DFT results

Crystal, Symmetry, System, Theory, Remark, Result, expt.
Al6PAsSb4, P1, "B substituting for Al (site 6 of 6), 1 in 24", r²SCAN, -, lattice constant a 4.197 angstrom; unit-cell edge length b 8.414 angstrom; unit cell dimension c 9.350 angstrom; average bond length at the dopant site (4 nearest neighbors) 2.224 angstrom; volume change per atom -1.952 %, -
NaCdPS₄, I4̄, "(100) surface plane, 9.6 Å thick", DFT-LDA, -, conduction band minimum below the vacuum level 3.2 eV, -
Y₂Pt₃PdGa₄, C222, "Zn on the Ga site (site 2 of 3), 1/12 substitution", r2SCAN+rVV10, -, substitution energy E_sub 0.4 eV, -
Mo3W3Ir4Ni2, Imm2, -, HSE, -, calculated electronic band gap 0.0 eV, -
TaW3S3Se5, Pm, "neutral Se-on-S antisite (site 1 of 3), 24-atom cell", HSE06+D3(BJ), -, mean density of states in a window of roughly ±0.4 eV centred on EF 0.213 states/eV per atom, -
MnPdO₄, C2/m, "isolated sheet, 1 layer thick", r2SCAN+rVV10, not the ground state, maximum local spin moment 2.709 μ_B, -
In₂CuAu₃Sn₃, P3m1, "(112̄0) surface plane, 9.2 Å thick", r²SCAN, doubtful, mean density of states in a window of roughly ±0.2 eV centred on EF 0.310 states/eV per atom, -
V₅Al₃, I4/mmm, "(100) surface plane, 9.1 Å thick", HSE, -, calculated electronic band gap 0.0 eV, -
ThCr2Si2-type SrCo2Si2, I4/mmm, -, optB86b-vdW, -, mean density of states in a window of roughly ±0.4 eV centred on EF 0.551 states/eV per atom, -
YRu₂Zn₂C, P4/mmm, "Cl on the C site, 1/4 substitution", GGA-PBEsol, -, mean density of states in a window of roughly ±0.4 eV centred on EF 0.445 states/eV per atom, -
A15 Mo₃Ge, -, "Zr on the Mo site, 1/24 substitution", GGA-PBEsol, -, mean density of states in a window of roughly ±0.4 eV centred on EF 0.491 states/eV per atom, -
Sc₃Ru₂Ir, -, "(101̄0)-oriented film, ~8 Å thick ({211} of the parent cubic lattice), outermost Ir replaced by Pt", r²SCAN, -, mean density of states in a window of roughly ±0.2 eV centred on EF 0.501 states/eV per atom, -
ordered Ge₀.₇₅Si₀.₂₅, Pm, "Sn on the Ge site (site 3 of 12), 1/24 substitution", r²SCAN, -, lattice constant a 6.893 angstrom; unit-cell edge length b 3.979 angstrom; unit cell dimension c 13.06 angstrom; average bond length at the dopant site (4 nearest neighbors) 2.550 angstrom; volume change per atom 1.597 %, -
Y₃Rh₂Au₃, -, "(101̄0)-oriented film, about 12 Å thick, orientation given in the ordered crystal's axes, with ruthenium in place of the outermost rhodium", r²SCAN, -, mean density of states in a window of roughly ±0.2 eV centred on EF 0.422 states/eV per atom, -
Sr₂HgAsSb, Cmc2₁, -, GGA-PBEsol, -, compression modulus 40 GPa, -
wurtzite InAs, -, "Cd on the In site, 1/18 substitution", HSE, -, calculated largest gap near EF 0.375 eV; calculated gap between the highest occupied and lowest unoccupied levels 0.000 eV, "InAs (wurtzite, P63mc): band gap 0.44 eV (nanostructure, 300 K, polarized photocurrent spectroscopy)"